Calculated properties

formula; lab value; theory; result
α-tellurium dioxide; formation enthalpy = -321 kJ/mol (298 K); LAK; energy of formation -1.14 eV/atom
paramelaconite (Cu4O3); volume = 12.09 Å³/atom (diffraction); RPBE; volume 12.8 Å³/atom